Simulation summary

## MgSc2O (R3m)
LDA results
average volume per atom: 16 A^3/atom

## rutile IrO2
r2SCAN+SOC results
average volume per atom: 11 A^3/atom
expt.: volume = 10.68 Å³/atom (diffraction)

## BiAsS3 (Pmn21)
r2SCAN+D3(BJ)-ATM results
average volume per atom: 24 A^3/atom

## TiGeSi (P4/mmm)
vdW-DF2 results
average volume per atom: 17 A^3/atom

## ordered Cd0.25Zn0.75Te (R3m), +1.5% [11-20] uniaxial strain
bond-order (force field) results
average volume per atom: 29 A^3/atom

## Ba2CaPb3S6 (C2/m)
PBEsol results
average volume per atom: 27 A^3/atom

## Sr2CuO3 (Immm)
LDA results
average volume per atom: 14 A^3/atom
expt.: volume = 14.54 Å³/atom (diffraction)

## Cu2CdIn2Se3S2 (Cm)
PET-OMAD-S (machine-learned potential) results
average volume per atom: 23 A^3/atom